DFT results

Formula  Space group  System  Functional  Remark  EA [eV]  experiment
SnSe  -  (001) slab, around 12 Å in thickness  rev-vdW-DF2  -  3.87  -
alpha-quartz GeO2(0001) surface  -  t_film = 7.6 Å  r2SCAN meta-GGA  -  5.20  -
monoclinic ordered GeSe0.5Te0.5  P2_1/m, monoclinic  free-standing 2D crystal, N = 2 layers  rev-vdW-DF2  doubtful: the cells may differ in a second way, such as a distortion that only some of them made, so their differences needn't come from the stated change  4.04  -
monoclinic InSe  C2/m, monoclinic  free-standing 2D crystal, N = 3 layers  HSE06@PBE  -  3.89  InSe (layered, R3m): electron affinity = 4.45 eV (few layers)
monoclinic KSbS2(001) surface  C2/c, monoclinic  t_film = 5.9 Å  PBE+D3(BJ)  -  3.46  -
BP  P-6m2  sheet, 1 layer  DFT-LDA  -  4.61  -
monoclinic SnGe2SeTe2(010) surface  Cm, monoclinic  t_film = 10.4 Å  HSE06@PBE  -  4.01  -
tetragonal ordered In0.8Al0.2P0.8Sb0.2(100) surface  I-4, tetragonal  t_film = 14.0 Å  GGA-PBEsol  -  3.71  -